Simulation summary

B2 FeCo (Pm-3m) / GGA-PBE / net magnetic moment μ: 2.26 μ_B/atom [experimental value: saturation moment per atom = 2.42 μB (ordered alloy)]
Al3PAs2 (P3m1) / r2SCAN+D3(BJ) / K0: 83 GPa
orthorhombic Ba2ZrTiO6 (No. 25), uniaxially strained by +1.5% along [001], zero transverse strain / LAK / computed energy gap: 2.94 eV [experimental value: unstrained Ba2ZrTiO6 (alloy, Pm-3m): band gap = 3.3 eV (diffuse reflectance)]
orthorhombic FeAlTiO5 (No. 36) / r²SCAN / net magnetic moment μ: 0.62 μ_B/atom